First-principles data

Crystal, Space group, Method, Remark, Atomic volume [Å3/atom], measured
KTlO, C2/m, MACE-MPA-0 (machine-learned potential), -, 24.4, volume 23.41 Å³/atom (diffraction)
ordered Zr0.25Ti0.75NCl, "Cmm2, No. 35", PBE+D3(BJ), -, 17.3, -
HfSn3S8, "P-3m1, No. 164", r²SCAN+rVV10, -, 23.0, -
VCr, Pm-3m, MACE-MPA-0 (machine-learned potential), -, 12.5, -
HfZr2N3, "C2/m, No. 12", PBEsol, -, 11.7, -
Ta9FeCoS6, "P-6, No. 174", PBE, doubtful, 18.1, -
lithium orthotellurate, "R-3, No. 148", PET-OMAD-S (machine-learned potential), -, 9.9, volume 9.69 Å³/atom (diffraction)
Li3Ga2AlS5O, Cm, SevenNet-0 (machine-learned potential), -, 15.9, -
bismuth antimonide, "P2/c, No. 13", PBEsol, -, 32.4, -
LaRu2P2, I4/mmm, PBE, -, 17.8, -
Au4PbSiP4, Amm2, PET-OMat-S (machine-learned potential), -, 20.8, -
Li2PdPt2SN8, "C2/m, No. 12", r²SCAN, -, 10.7, -
CoNiGe2Si2, "R3m, No. 160", PBEsol, -, 13.7, -
B1 cadmium telluride, -, PET-OMat-S (machine-learned potential), -, 28.9, CdTe (F-43m): volume 34.01 Å³/atom (diffraction)
face-centered cubic nickel, -, PBEsol, -, 10.4, volume 10.94 Å³/atom (diffraction)
ordered Cd0.5Zn0.5S, "P3m1, No. 156", Stillinger-Weber (force field), -, 22.2, -